How well do first-principles methods describe KMgSb (P4/nmm)?

Volume: lab: 31.65 Å³/atom (diffraction) | calculated: PBE 32.57 Å³/atom; PET-OMat-S+D3(BJ) (machine-learned potential) 30.69 Å³/atom; rSCAN 31.98 Å³/atom; PET-OMAD-S (machine-learned potential) 31.06 Å³/atom; PBEsol+D3(BJ) 29.43 Å³/atom; LDA 29.64 Å³/atom; HSE06 31.98 Å³/atom; PBEsol 31.3 Å³/atom; PET-OMat-S (machine-learned potential) 32.62 Å³/atom; r2SCANh 31.86 Å³/atom; r2SCAN 31.94 Å³/atom; LAK 32.34 Å³/atom; PET-MAD-S 1.6 (machine-learned potential) 31.69 Å³/atom; AM05 31.86 Å³/atom
Lattice constant c: lab: 8.202 Å | calculated: PBEsol 8.213 Å; LDA 8.055 Å; r2SCAN 8.252 Å; PBE 8.342 Å
Lattice constant a: lab: 4.812 Å | calculated: r2SCAN 4.821 Å; LDA 4.72 Å; PBE 4.84 Å; PBEsol 4.781 Å